{"compound": "ZrTiO4", "space_group": "P-4m2", "method": "PET-OMAD-S (machine-learned potential)", "volume [Å³ per atom]": 10.4}
{"compound": "MnFe3", "space_group": "Pm-3m, no. 221", "method": "DFT (LDA)", "remark": "doubtful", "total magnetic moment per atom [μB per atom]": 0.67}
{"compound": "K4CrPtF12", "space_group": "R-3m, no. 166", "method": "DFT-PBE", "remark": "doubtful", "mean density of states in a window of roughly ±0.4 eV centred on EF [states/eV per atom]": 0.217}
{"compound": "VFe7B4", "space_group": "Cmm2", "method": "vdW-DF-cx", "total magnetic moment per atom [μB per atom]": 0.67}
{"compound": "WSe3", "space_group": "Pm-3m, no. 221", "method": "DFT-PBEsol", "mean density of states in a window of roughly ±0.2 eV centred on EF [states/eV per atom]": 0.683, "avg. Fermi velocity vF [10⁵ m/s]": 5.987, "Hill shear modulus [GPa]": 31.72, "modulus of elasticity (Hill average) [GPa]": 84.57, "second-order elastic constant C11 [GPa]": 190.2, "second-order elastic constant C12 [GPa]": 31.64}
{"compound": "ordered ZrSe1.5Te0.5", "space_group": "Cm, no. 8", "system": "under biaxial strain of -1% in the (100) plane", "method": "r2SCAN+D3(BJ)", "energy difference ΔE with respect to the unstrained lattice [meV atom⁻¹]": 2.213, "mean in-plane normal stress in the tension-positive convention [GPa]": -1.242}
{"compound": "ZrMoP2", "space_group": "Imm2, no. 44", "method": "DFT-PBE", "calculated band-gap energy [eV]": 0.00}
{"compound": "RbScRu2O6", "space_group": "I-42m", "system": "on the lattice of KScRu2O6", "method": "optB86b-vdW", "calculated band-gap energy [eV]": 0.00}
{"compound": "MgCu2S2Se", "space_group": "P3m1", "method": "PET-OMAD-S (machine-learned potential)", "volume [Å³ per atom]": 19.4}
{"compound": "cubic PdSe2", "system": "initially orthorhombic Pbca", "method": "vdW-DF-C09", "volume [Å³ per atom]": 20.1, "experimental value": "PdSe2 (Pbca): volume 21.20 Å³/atom (diffraction)"}
{"compound": "Al2B3N3P2", "space_group": "Cm, no. 8", "system": "at a pressure of 5 GPa", "method": "DFT-PBE", "me* [mₑ]": 0.47}
{"compound": "ordered Si0.5Ge0.5", "space_group": "P3m1, no. 156", "method": "DFT-PBEsol", "lowest q = 0 optical phonon frequency ν_opt (minus sign if imaginary) [cm^-1]": 45.10}
{"compound": "ordered ZnS0.5Te0.5", "space_group": "P-4m2, no. 115", "method": "PBE+D3", "calculated minimum direct band gap [eV]": 0.963}
{"compound": "ordered Cd0.5Hg0.5S0.25Te0.75", "space_group": "Pm, no. 6", "method": "PBE+D3(BJ)", "formation energy per atom [eV per atom]": -0.24}
{"compound": "LaRh2As2", "space_group": "P4/nmm, no. 129", "system": "under biaxial strain of -1.5% in the (001) plane", "method": "vdW-DF", "calculated band-gap energy [eV]": 0.00, "experimental value": "unstrained LaRh2As2 (tetragonal CaBe2Ge2-type, P4/nmm): band gap 0 eV (metallic, no gap)"}
{"compound": "Sr", "space_group": "C2/m, no. 12", "method": "DFT-PBEsol", "shortest Sr nearest-neighbor distance [Å]": 4.187}